Computed values

CuAu-ordered AlCuS2, nonmagnetic calculation by r2SCAN+rVV10 -> volume 18.1 Å³ per atom; vs measured: AlCuS2 (I-42d): volume 18.38 Å³/atom (diffraction)
ordered MgSe0.6S0.4 (C2/m) by r2SCAN+rVV10 -> volume 19.1 Å³ per atom
Fe2BP (P21) by r2SCAN -> volume 9.5 Å³ per atom
Mn4Co2CdLiS8 (P-42m) by r2SCAN -> volume 20.6 Å³ per atom
Ge2IrO6 (Pmn21) by r2SCAN -> volume 9.8 Å³ per atom
W4Ta2Hf (R-3m) by r2SCAN -> volume 17.8 Å³ per atom
Cu3NbO4 (I-42m) by r2SCAN -> volume 12.3 Å³ per atom
VMg2Se4F (P-1) by r2SCAN+rVV10 -> volume 19.9 Å³ per atom
WNiO4 (I41md) by r2SCAN+U -> volume 10.8 Å³ per atom; vs measured: WNiO4 (P2/c): volume 10.65 Å³/atom (diffraction)
W2B (I4/mcm) by PBEsol -> volume 12.1 Å³ per atom; vs measured: volume 12.26 Å³/atom (diffraction)
TiMn2O6 (Pnc2) by r2SCAN+U -> volume 9.5 Å³ per atom
NbSnF6 (Cmce) by HSE06+D3 -> volume 13.5 Å³ per atom
rock-salt GaN (Fm-3m) by r2SCAN -> volume 9.4 Å³ per atom; vs measured: GaN (P63mc): volume 11.52 Å³/atom (diffraction)
CaZnSn2 (P4/nmm) by r2SCAN -> volume 24.4 Å³ per atom
MgGeO3 perovskite by r2SCAN -> volume 9.7 Å³ per atom; vs measured: MgGeO3 (C2/c): volume 10.88 Å³/atom (293 K, diffraction)
In4Pd3MnTi8 (P4/mmm) by r2SCAN -> volume 17.5 Å³ per atom
Al3YS6 (I41/amd) by r2SCAN+rVV10 -> volume 20.3 Å³ per atom
WRu2O7 (P21) by r2SCAN+rVV10 -> volume 10.9 Å³ per atom
MnF2 (Pbcn) by r2SCAN+U+rVV10 -> volume 12.7 Å³ per atom; vs measured: MnF2 (P42/mnm): volume 13.10 Å³/atom (diffraction)
Pd2TaGe3 (P212121) by r2SCAN -> volume 16.6 Å³ per atom
ScSiBi4 (P-1) by r2SCAN+rVV10 -> volume 29.6 Å³ per atom
Nb2TiO5 (P1) by r2SCAN+U -> volume 11.9 Å³ per atom
VSr3O5 (Imma) by r2SCAN+U -> volume 16.9 Å³ per atom
Al2CaF8 (P21/m) by PBEsol -> volume 11.4 Å³ per atom